Computed values

- rhombohedral CrRuIrGa (space group #160): DFT-PBEsol elastic constant C44 120.1 GPa, largest spin moment on one atom 2.170 μB, Poisson's ratio (Hill average) 0.282, longitudinal speed of sound in a polycrystal 5.793 km/s, transverse speed of sound in a polycrystal 3.190 km/s, elastic Debye temperature 447.3 K
- hexagonal Mn3Ge (space group #194), pressure: 16 GPa: DFT-PBEsol density of states within about 0.2 eV of the Fermi level 1.331 states/eV per atom, spin polarisation near the Fermi level 53.27 %, largest spin moment on one atom 1.292 μB; vs lab value: Mn3Ge (P63/mmc): ordered moment = 2.2 μB (for Mn, give or take 0.1, at 10 K, by polarised neutron diffraction, on a single crystal)
- tetragonal AgAlSiTe4 (space group #82), uniaxial ε_[001] = +2.4%, ε⊥ = 0: DFT-HSE06 mean electron effective mass 0.51 m_e
- CoPdNi3 (space group Imm2), +2.4% uniaxial strain along [001]: r2SCAN-L density of states within about 0.2 eV of the Fermi level 1.290 states/eV per atom, spin polarisation near the Fermi level -77.06 %, largest spin moment on one atom 1.855 μB
- tetragonal BaIn2Te4 (space group #97): DFT-r2SCAN volume 39 Å³/atom
- tetragonal BaMgIn3 (space group #119), pressure: 1 GPa: DFT-HSE06 computed band gap 0.0 eV
- monoclinic YWN3 (space group #15), pressure: 5 GPa: DFT-HSE06 computed band gap 3.5 eV
- inverse spinel Mg2TiO4 (space group Imma): B3LYP computed smallest direct gap 4.557 eV
- higher manganese silicide Mn4Si7, -1.6% uniaxial deformation along [001]: DFT-HSE06 mean electron effective mass 1.55 m_e
- monoclinic FeMn3Pd3 (space group #8): PET-OMat-S (machine-learned potential) (remark: not the ground state) bulk modulus 120 GPa
- rhombohedral MgPd4O8 (space group #166), applied [11-20]–[1-100] shear of +2.4%: HSE03+SOC (remark: doubtful) computed smallest direct gap 0.911 eV
- C4H6N4O4 (space group R-3), at 4 GPa: HSE06+D3(BJ) volume 8 Å³/atom; vs lab value: C4H6N4O4 (R-3) at ambient pressure: volume = 9.41 Å³/atom (293 K, diffraction)
- orthorhombic TlNa2Bi (space group #59): SG4 (remark: without LO-TO splitting) highest zone-center phonon frequency 174 cm-1
- La4PSe3 (space group I4/mmm), +1.5% biaxial strain in the (001) plane: DFT-r2SCAN computed band gap 0.0 eV
- orthorhombic MgIrRuNiC (space group #47): PBEsol+SOC density of states within about 0.2 eV of the Fermi level 0.857 states/eV per atom
- tetragonal Y2Pb (space group #129), in the Y2Sb lattice: DFT-r2SCAN mean distance to the nearest neighbour 3.151 Å, mean distance from the Pb site to its 9 nearest neighbours 3.233 Å
- tetragonal Ca3Cr2O7 (space group #139): PBEsol+SOC (remark: not the ground state) density of states within about 0.4 eV of the Fermi level 0.410 states/eV per atom, largest spin moment on one atom 1.744 μB, largest orbital moment on one atom, in size 0.034 μB
- Nb2Co8NiTi (space group P3m1): DFT-PBEsol net magnetic moment 0.1 μB/atom
- monoclinic ordered Ba0.5Sr0.5NiRh2In4 (space group #10): DFT-r2SCAN density 7.976 g/cm³, mean distance to the nearest neighbour 2.808 Å, lattice constant a 7.794 Å, lattice constant b 4.450 Å, lattice constant c 10.40 Å, β of the conventional cell 105.1 °
- orthorhombic Ta9Cu (space group #65), pressure: 4.5 GPa: DFT-HSE06 computed band gap 0.0 eV
- UCuBi2 (space group P4/nmm): PBEsol+SOC (remark: not the ground state) computed band gap 0.0 eV
- monoclinic Hf2Co7 (space group #12): optB88-vdW density of states within about 0.2 eV of the Fermi level 1.498 states/eV per atom, spin polarisation near the Fermi level -56.83 %, largest spin moment on one atom 1.144 μB
- monoclinic Sc4CoRh5Sn4 (space group #6): BEEF-vdW (remark: doubtful: it includes the strain energy of another functional's geometry) formation energy -0.8 eV/atom
- orthorhombic Ba2Cu3O5 (space group #71): AM05 density of states within about 0.2 eV of the Fermi level 0.321 states/eV per atom